EAM (force field) run on hcp Ni [P63/mmc] finished: volume = 11 Å^3/atom [measured: Ni (Fm-3m): volume = 10.94 Å³/atom (diffraction)]
PBE run on PtZn2 [Fm-3m] finished: near-Fermi-level density of states (DOS, window half-width ≈ 0.2 eV) = 0.290 states/eV per atom, average electron speed at the Fermi level = 10.41 10⁵ m/s, G_VRH = 12.54 GPa, Hill-averaged Young's modulus = 36.16 GPa, C11 = 117.7 GPa, C12 = 97.74 GPa
r2SCAN run on GeSi3O8 [C2/m] finished: reciprocal of the direction-averaged inverse hole effective mass = 1.259 mₑ
r2SCAN run on Mg2SnSiO6 [R3] finished: volume = 10 Å^3/atom
SCAN run on MnAuP [P-62m] finished: theoretical bandgap energy = 0.0 eV
vdW-DF-cx run on Li4AgBr5 [I4/mmm] finished: conduction-band effective mass = 0.36 mₑ
PET-MAD-S 1.6 (machine-learned potential) run on In2TeS [Fdd2] finished: incompressibility = 25 GPa
MACE-MPA-0 (machine-learned potential) run on WMo3N4 [Fdd2] finished: volume = 10 Å^3/atom